{"formula": "Gd2CBr", "sg": "P63/mmc", "xc": "r2SCAN+rVV10", "calculated energy band gap [eV]": 0.00}
{"formula": "LiScTiO4", "sg": "Cm", "xc": "HSE06", "calculated energy band gap [eV]": 3.94}
{"formula": "PbSnO3", "sg": "R-3", "xc": "HSE06 with spin-orbit coupling", "calculated energy band gap [eV]": 4.15, "experimental value": "PbSnO3 (Fd-3m): band gap 2.8 eV (powder, UV-vis diffuse reflectance)"}
{"formula": "CsCuTe", "sg": "Cmcm", "xc": "DD-r2SCANH with spin-orbit coupling", "calculated energy band gap [eV]": 3.46}